When MnSnTe3 (space group No. 146) is calculated with MACE-MPA-0 (machine-learned potential) (remark: doubtful: it relaxed to a cell whose proportions differ from the given one's by over 8%), the lowest optical phonon at the zone centre (negative if imaginary) is 35.28 cm⁻¹.

In the lab, BrNa (Fm-3m) shows a volume of 26.64 Å³/atom (diffraction). When rock-salt BrNa is calculated with r2SCAN, the volume is 26.2 Å³/atom.

As measured, MoS2 (2H, P63/mmc) has a hole mass of 0.8 m_e (in the basal plane, 20 K, ARPES). We ran non-SCC DFTB+LJ (tight binding) on 3R-MoS2 (space group No. 160) and found that its hole mass (harmonic mean over directions) is 0.651 m_e.

We ran PBE on Fe2MnNi9 (space group No. 65) (remark: doubtful: it includes the strain energy of another functional's geometry) and found that its formation energy is -0.11 eV/atom.

We ran r2SCAN on RuAsP (space group Pmn21) and found that its bulk modulus is 180 GPa.

We ran PBEsol on AsCuF4 (space group No. 65) and found that its volume is 13.4 Å³/atom.

When Mn2Te4Zn (space group No. 227) (under biaxial strain of +1.6% in the (110) plane) is calculated with PBE, the magnetic moment is 1.12 μB/atom.

We ran GLLB-SC on Cd3S3SeZn (space group No. 6) (uniaxially strained by +2.25% along [010], zero transverse strain) and found that its electron effective mass is 0.15 m_e.